Simulation summary

EAM (force field) predicts that WMo2 (C2/m) (-2% biaxial strain in the (001) plane) has an atomic volume of 15.4 Å³ per atom.

MACE-MPA-0 (machine-learned potential) gives monoclinic TaNbSe5 (Pm) an atomic volume of 28.3 Å³ per atom.

PET-OMat-S (machine-learned potential) predicts that cubic CoPd (Pm-3m) has an atomic volume of 13.4 Å³ per atom.

revPBE gives tetragonal Ir2ZnB2 (I4/mmm) an atomic volume of 11.5 Å³ per atom. Experimentally, it has a volume of 11.08 Å³/atom (diffraction).